## intermetallic ScMo5 (C2/m), at 6 GPa
r²SCAN results
electronic density of states near the Fermi level (within about 0.2 eV): 0.634 states/eV per atom

## HgSiTe (Pmn2_1)
HSE results
mean atomic volume: 29.6 A^3/atom

## SrLu2S2H4 (I4/mmm)
r²SCAN results
lowest q = 0 optical phonon frequency ν_opt (minus sign if imaginary): 71.24 cm⁻¹

## intermetallic SrLaAgAl (F-43m)
vdW-DF-cx results
theoretical band gap Eg: 0.00 eV

## hafnium molybdenum carbide (HfMo2C3) (P-3m1)
HSE results
electronic density of states near the Fermi level (within about 0.2 eV): 0.453 states/eV per atom

## intermetallic PtAu3 (P4/mmm), on the lattice of NiAu3
HSE results
electronic density of states near the Fermi level (within about 0.2 eV): 0.253 states/eV per atom
mean Fermi velocity ⟨vF⟩: 10.88 10⁵ m/s

## Pd3Ni3Ge2Si (P-62m)
GGA-PBEsol results
remark: without LO-TO splitting
maximum zone-center phonon frequency (no LO-TO splitting): 397 cm⁻¹

## Ba2Au4ZnGaIn2 (C222)
DFT-LDA results
electronic density of states near the Fermi level (within about 0.4 eV): 0.550 states/eV per atom

## AlGa3S4F4 (P3m1)
PBEsol+D3 results
theoretical minimum direct band gap: 3.491 eV

## Na2TeO3 (sodium tellurite) (P321)
HSE06+BSE results
electron–hole binding energy of the lowest direct excitonic state: 1.389 eV
optical gap (lowest bright exciton): 3.226 eV
n at 589 nm including e–h interaction: 1.953

## LaGe2TaO8 (I-4m2)
GGA-PBEsol results
G_VRH: 65.47 GPa
E_Hill: 175.2 GPa
stiffness matrix element C11: 319.2 GPa
stiffness matrix element C12: 58.99 GPa
stiffness matrix element C13: 123.0 GPa

## Li3NbO4 (I4/mmm), -0.75% biaxial strain in the (110) plane
PET-OMat-S+D3(BJ) (machine-learned potential) results
elastic strain energy: 0.751 meV/atom
half-trace of the in-plane stress tensor (compression negative): -1.799 GPa

## francium yttrium indium iodide (Fr2YInI6) (Fm-3m)
r2SCAN+D3(BJ)-ATM results
average electronic part of the relative permittivity: 3.966
n∞ (orientational average): 1.992
extraordinary minus ordinary refractive index: 0.000

## chalcopyrite silver gallium sulfide (I-42d), +3% biaxial strain in the (110) plane
HSE results
remark: without LO-TO splitting
maximum zone-center phonon frequency (no LO-TO splitting): 349 cm⁻¹
expt.: unstrained AgGaS2 (I-42d): highest zone-centre phonon = 368.3 cm⁻¹ (E(TO) mode)

## Sr4Bi2O (I4mm)
GGA-PBEsol results
theoretical minimum direct band gap: 0.956 eV

## barium rhodium antimonide (BaRh2Sb2) (I4/mmm)
SevenNet-l3i5 (machine-learned potential) results
remark: doubtful: it relaxed to a cell whose proportions differ from the given one's by over 8%
G_VRH: 13.25 GPa
E_Hill: 36.99 GPa
stiffness matrix element C11: 105.2 GPa
stiffness matrix element C12: 42.23 GPa
stiffness matrix element C13: 53.56 GPa
stiffness matrix element C33: 56.13 GPa